[HSEsol] Mg3OSe5Zn3 in R3, neutral missing Zn atom (VZn) (site 2 of 3), 24-atom cell (remark: doubtful: the moment doesn't fit the electron count, so bands are partly filled on this k-mesh): theoretical max. energy gap near EF = 2.119 eV, theoretical energy gap between occupied and unoccupied states = 0.000 eV, total spin magnetic moment of the cell = 0.750 Bohr magnetons, maximum local spin moment = 0.108 Bohr magnetons
[PBE] Ge4TeSe3 in R3m: electron effective mass m* = 0.31 mₑ
[PBEsol] Ag2CuRh in Cmmm: aggregate compressional wave velocity VP = 4.707 km s⁻¹, transverse wave speed cT in a polycrystalline solid = 2.282 km s⁻¹, Debye temperature ΘD from the average sound velocity = 312.0 K
[PBEsol] La8O8SSe2Te in C2/m: atomic volume = 20.4 Å³ per atom
[LAK] AlGaInP3 in P3m1, (11-20) surface plane, 8.0 Å film: CBM depth below vacuum = 3.90 eV
[PBE0] Al3InN6Y2 in C2/m: theoretical energy band gap = 3.25 eV
[LDA] Pt3SSe5 in R3, sheet, 2 layers: theoretical minimum direct band gap = 0.324 eV
[PBE+D3(BJ)] InGaSe2 in P-6m2, Pb substituting for In, 1 in 8: lattice parameter along the a axis = 3.912 Å, lattice parameter c = 16.49 Å, average distance from the dopant site to its 4 nearest neighbors = 2.831 Å, per-atom volume change ΔV/V0 = 1.090 %
[PBEsol] rock-salt sodium hydride: atomic volume = 13.7 Å³ per atom [lab value: volume = 14.53 Å³/atom (diffraction)]
[SevenNet-l3i5 (machine-learned potential)] COTi2 in R-3m, F on the O site (FO), 1 in 7: substitution energy = 0.99 eV
[PBE+D3(BJ)] VOBr in Pmmn, sheet, 2 layers: DOS within ~0.2 eV of EF = 0.771 states/eV per atom, near-EF spin polarization = 100 %, maximum local spin moment = 1.886 Bohr magnetons
[r2SCAN] rock-salt lutetium monobismuthide, (001) surface plane, 6.1 Å film (remark: doubtful): DOS within ~0.2 eV of EF = 0.056 states/eV per atom
[PBEsol] CuLiO in I4/mmm, Na on the Li site (NaLi), 1 in 12 (remark: doubtful: it includes the strain energy of another functional's geometry): substitution energy = 1.00 eV
[r2SCAN] BP (boron monophosphide) in P63/mmc, sheet, 2 layers: theoretical minimum direct band gap = 0.662 eV [lab value: BP (F-43m): smallest direct gap = 4.25 eV (film, photo- and electroreflectance)]
[HSE06] CrNbO4 (chromium orthoniobate) in I-4m2: magnetization M = 0.50 Bohr magnetons per atom
[r2SCAN] CuNa2S4Ti in P-6m2, Cl on the S site (ClS) (next to 3 Ti), 6.25% Cl: DOS within ~0.4 eV of EF = 0.462 states/eV per atom
[PBEsol] PdTe2 in P-3m1, (11-20) surface, 10.1 Å film: surface energy σ = 0.74 J/m2
[PET-OMat-S (machine-learned potential)] NiSi2Ti in Pmn21, (100) surface plane, 5.7 Å film: surface energy σ = 1.40 J/m2
[PBE] ZnGeN2 (zinc germanium dinitride) in R3m (remark: without LO-TO splitting): maximum zone-center phonon frequency (no LO-TO splitting) = 741 1/cm [lab value: ZnGeN2 (Pna21): highest zone-centre phonon = 785.9 cm⁻¹ (single crystal, polarized micro-Raman)]
[LDA] Co3NiSi4 in R3: atomic volume = 10.5 Å³ per atom
[PBEsol] CGeSn2 in R3m, (11-20) surface plane, 3.9 Å film: surface energy σ = 0.56 J/m2
[PBE] TiVSi4 in Amm2, (010) surface, 3.5 Å film: DOS within ~0.2 eV of EF = 1.258 states/eV per atom
[vdW-DF-cx] CaZn2Sb2, (10-11) film, about 14 Å thick, with Mg for the outermost Zn: CBM depth below vacuum = 2.76 eV
[LDA] GeS2Se2Ti, sheet: theoretical energy band gap = 0.00 eV